DFT results

Within PBEsol, LaCu$_2$Zn$_2$ in I4/mmm (remark: without LO-TO splitting) is found to have a top zone-centre optical mode of 203 cm⁻¹.

SrMo2Ge2C in P4/mmm was studied in r²SCAN, where its DOS within ~0.4 eV of E$_F$ equals 0.448 states/eV per atom and its highest zone-center phonon frequency of the computed cell equals 697.1 cm⁻¹.

TiRhCuGa in F-43m was studied in r²SCAN (remark: without LO-TO splitting), where its top zone-centre optical mode equals 244 cm⁻¹.

Within TPSS, CuAu$_2$InSb$_2$ in P-4m2 is found to have a DOS within ~0.2 eV of E$_F$ of 0.334 states/eV per atom.

Within r2SCAN+rVV10, Cu$_6$SnMoSe$_4$S$_4$ in Imm2 is found to have an enthalpy of formation of -0.46 eV per atom.

Within LDA, Au$_2$AgSn in P4/mmm is found to have a DOS within ~0.2 eV of E$_F$ of 0.277 states/eV per atom and a Fermi-surface average of v$_F$ of 10.04 10⁵ m/s.

Within PBEsol, CaGa$_2$S$_4$ (calcium thiogallate) in Cccm is found to have an atomic volume of 21.4 Å³ per atom. When CaGa2S4 (P21/c) is measured, the volume is 22.55 Å³/atom (270 K, diffraction).

SrCuN in P4$_2$/mmc was studied in r²SCAN, where its atomic volume equals 17.4 Å³ per atom. When SrCuN (Pnma) is measured, the volume is 17.92 Å³/atom (diffraction).